Computed values

Compound & Space group & System & Method & Remark & Result & expt. \\
\hline
In$_3$GaP$_4$ & R3m & +2% uniaxial strain parallel to [0001] & DFT (PBE) & - & E(ε) − E(0) 3.284 meV per atom; tension-positive uniaxial stress 2.170 GPa & - \\
zincblende HfC & - & -1.2% uniaxial strain parallel to [111] & DFT (PBEsol) & - & volume per atom 15.5 Å³/atom & - \\
C & Fd-3m & +2.4% biaxial strain in the (001) plane & vdW-DF-cx & - & volume per atom 5.9 Å³/atom & unstrained C (Fd-3m): volume = 5.67 Å³/atom (283 K, diffraction) \\
PbZn$_3$Se$_2$Te$_2$ & Cm & biaxially strained by -1.2% in the (010) plane & HSE06@PBE & - & calculated direct band gap 2.004 eV & - \\
HfSe$_2$ & P6$_3$/mmc & - & PBE+D3(BJ) & - & volume per atom 24.1 Å³/atom & - \\
ZrAs & Fm-3m & - & DFT (PBEsol) & - & B$_0$ 130 GPa & - \\
CoNiSi4 & R-3m & -0.75% uniaxial strain along [11-20] & GFN1-xTB (tight binding) & - & E(ε) − E(0) 0.217 meV per atom; tension-positive uniaxial stress -0.651 GPa & - \\
Ga$_6$P$_4$AsSb & Cm & - & DFT (PBE) & - & volumetric mass density 4.499 g/cm3; mean nearest-neighbour (NN) spacing 2.413 angstrom; unit cell dimension a 20.80 angstrom; unit-cell parameter b 4.006 angstrom; c-axis lattice parameter 6.941 angstrom; β (conventional cell) 109.5 degrees & - \\
calcite-type GaBO$_3$ & R$\bar{3}$c & uniaxially strained by -1.5% along [1$\bar{1}$00], zero transverse strain & DFT (PBEsol) & doubtful & hole conductivity effective mass (directional harmonic mean) 1.341 mₑ & - \\
Ti$_2$O$_3$ & R$\bar{3}$m & - & DFT (PBE) & doubtful & direction-averaged optical dielectric constant 4.123 & Ti2O3 (R-3c): electronic permittivity = 27.7 (along c, IR reflectance oscillator fit) \\
NaLiNb$_2$O$_6$ & R3 & P = 6 GPa & DFT (PBEsol) & - & calculated direct band gap 3.248 eV & - \\
HfTi3Si4 & Pm & -1.5% biaxial strain in the (001) plane & r2SCAN meta-GGA & - & volume per atom 15.1 Å³/atom & - \\
AuCrTe2 & P-3m1 & +2% biaxial strain in the (11-20) plane & DFT (PBE) & - & density of electronic states g(E) within roughly 0.2 eV on either side of the Fermi level 0.360 states/eV per atom; mean magnitude of the group velocity on the Fermi surface 5.130 10⁵ m/s; electron spin polarization in an energy window around E$_F$ 30.97 %; maximum spin magnetic moment on a single atom 3.244 μB; E(ε) − E(0) 4.150 meV per atom; ⟨σ$_∥$⟩ (tension positive) 1.354 GPa & - \\
GaBP$_2$ & P$\bar{4}$m2 & - & PBEsol+D3(BJ) & - & calculated E$_{gap}$ 0.16 eV & - \\
Hf$_2$VCN$_2$ & Immm & +2.4% biaxial strain parallel to (001), zero out-of-plane strain & DFT (PBE) & doubtful & mean nearest-neighbour (NN) spacing 2.248 angstrom; distance from nitrogen to the closest atom in its first coordination shell 2.248 angstrom; distance from nitrogen to the furthest atom in its first coordination sphere 2.287 angstrom & - \\
InGaBN$_3$ & P3m1 & - & DFT (PBEsol) & - & volume per atom 10.8 Å³/atom & - \\
SnGeSe$_2$ & - & 2D sheet, under an in-plane biaxial strain of +4.8% & DFT (PBEsol) & doubtful & ionization potential (IP) 5.24 eV & - \\
WCrS$_2$Se$_2$ & P3m1 & -3% biaxial strain parallel to (0001), zero out-of-plane strain & GW (G₀W₀@PBE) & - & calculated E$_{gap}$ 1.02 eV & - \\
NaLiBi2O6 & R3 & - & DFT (PBE) & - & volume per atom 13.1 Å³/atom & - \\
C15 HfW$_2$ & - & - & DFT-LDA & - & density of electronic states g(E) within roughly 0.2 eV on either side of the Fermi level 0.456 states/eV per atom & - \\
Au2InGaO4 & C2/m & - & r2SCAN meta-GGA & - & unit cell dimension a 12.44 angstrom; unit-cell parameter b 3.151 angstrom; c-axis lattice parameter 5.495 angstrom; volumetric mass density 9.996 g/cm3; mean nearest-neighbour (NN) spacing 2.039 angstrom; β (conventional cell) 97.85 degrees & - \\
cubic BaTiO3 & Pm-3m & +4.5% uniaxial strain along [001], other dimensions held & r2SCAN meta-GGA & - & calculated direct band gap 2.321 eV & unstrained BaTiO3 (Pm-3m): band gap = 3.41 eV (thermal gap from high-temperature equilibrium conductivity (above 600 C), conductivity minimum vs PO2) \\
AgSnF$_6$ & P$\bar{1}$ & biaxially strained by +1.5% in the (001) plane & DFT-LDA & - & volume per atom 13.6 Å³/atom & unstrained AgSnF6 (P-1): volume = 14.73 Å³/atom (diffraction) \\
Ta2IrCo5 & Amm2 & -3.6% biaxial strain in the (010) plane & MACE-MPA-0 (machine-learned potential) & - & volume per atom 12.3 Å³/atom & - \\